## Rh₂OS₂ (P3₂21, no. 154)
r2SCAN+rVV10 results
calculated smallest valence-to-conduction band separation at the same k-point: 0.94 eV

## NaMnFeO₃ (P1, no. 1)
r2SCAN+U results
crystallographic density Dx: 3.76 g/cm³

## FeBe2B2 (Pnnm)
DFT (r2SCAN) results
ΔEf: 0.12 eV atom⁻¹

## NbV3Cr4Al4 (P-3m1), (0001) surface
DFT (r2SCAN) results
surface formation energy: 2.16 J m-2

## YPt₃In (P3̄1c, no. 163)
DFT (r2SCAN) results
net spin moment: 0.00 μB per atom

## lithium iron(III) pyrophosphate (LiFeP₂O₇) (C2, no. 5)
r2SCAN+U results
mean atomic volume: 10.6 Å³/atom
lab value: LiFeP2O7 (P21): volume 11.60 Å³/atom (diffraction)

## SnSiSe₃ (Cc, no. 9)
rev-vdW-DF2 results
ΔEf: -0.38 eV atom⁻¹

## Cu₅FeO₄ (I4̄m2, no. 119)
hybrid DFT (HSE06) results
maximum magnetic moment on an individual atom: 3.79 μ_B
μ0M: 0.00 T
energy of the lowest non-ferromagnetic order relative to the ferromagnetic state: -4 meV per magnetic atom

## SrFe6Sb (P-1)
DFT (r2SCAN) results
maximum magnetic moment on an individual atom: 2.95 μ_B
magnitude of the spin polarization at the Fermi level: 65 %

## molybdenum tribromide (MoBr₃) (P6₃/mcm, no. 193)
r2SCAN+U+rVV10 results
calculated smallest valence-to-conduction band separation at the same k-point: 3.32 eV

## strontium zirconium oxide (SrZrO₃) (C2/c, no. 15)
DFT (r2SCAN) results
calculated band gap: 4.29 eV

## ZnPtO2 (Pc)
DFT (r2SCAN) results
ΔEf: -1.00 eV atom⁻¹